DFT results

PET-OMAD-S (machine-learned potential) gives ordered HgS0.5Se0.5 [#166] a C44 of 28.01 GPa, a polycrystalline Poisson's ratio ν (Hill average) of 0.363, a longitudinal acoustic velocity (polycrystalline average) of 3.319 km s⁻¹, a transverse sound velocity vt of the polycrystalline aggregate of 1.538 km s⁻¹ and a Debye temperature from elastic wave velocities of 185.6 K.
PET-OMat-S (machine-learned potential) gives AlTaC2 [#186] a C44 of 74.01 GPa.
PBE gives Ge3SSe2 [#139] a C44 of 19.15 GPa, a polycrystalline Poisson's ratio ν (Hill average) of 0.238, a longitudinal acoustic velocity (polycrystalline average) of 4.620 km s⁻¹, a transverse sound velocity vt of the polycrystalline aggregate of 2.709 km s⁻¹ and a Debye temperature from elastic wave velocities of 319.0 K.
SevenNet-l3i5 (machine-learned potential) gives KNa2AsO4 [#121] (using the KAg2AsO4 cell parameters) a C44 of 21.23 GPa, a polycrystalline Poisson's ratio ν (Hill average) of 0.257, a longitudinal acoustic velocity (polycrystalline average) of 4.581 km s⁻¹, a transverse sound velocity vt of the polycrystalline aggregate of 2.620 km s⁻¹ and a Debye temperature from elastic wave velocities of 342.3 K.
MACE-MPA-0 (machine-learned potential) gives Sr3HfRuO7 [#107] a C44 of 59.80 GPa.
When Au (Fm-3m) is measured, the C44 is 45.4 GPa (single crystal, 0 K), the Poisson's ratio is 0.42, the longitudinal speed of sound is 3.37 km/s, the transverse speed of sound is 1190 m/s (fcc) and the Debye temperature is 164 K (calorimetric, low temperature). TPSS predicts that Au [#225] has a C44 of 41.25 GPa, a polycrystalline Poisson's ratio ν (Hill average) of 0.422, a longitudinal acoustic velocity (polycrystalline average) of 3.283 km s⁻¹, a transverse sound velocity vt of the polycrystalline aggregate of 1.207 km s⁻¹ and a Debye temperature from elastic wave velocities of 157.3 K.
MACE-MPA-0 (machine-learned potential) predicts that Pb2AlNbO6 [P4/mmm] has a C44 of 98.32 GPa.
MACE-MPA-0 (machine-learned potential) gives CaZnSeTe [#156] a C44 of 4.28 GPa, a polycrystalline Poisson's ratio ν (Hill average) of 0.401, a longitudinal acoustic velocity (polycrystalline average) of 3.380 km s⁻¹, a transverse sound velocity vt of the polycrystalline aggregate of 1.375 km s⁻¹ and a Debye temperature from elastic wave velocities of 144.1 K.